Computed values

Crystal & Symmetry & observed & Theory & V/N [A^3/atom] \\
\hline
ordered Al2Sn0.5Si0.5O5 & Amm2 & - & SevenNet-0 (machine-learned potential) & 10.4 \\
vacancy-ordered double perovskite Cs2SnCl6 & - & volume = 30.77 Å³/atom (diffraction) & LDA & 28.0 \\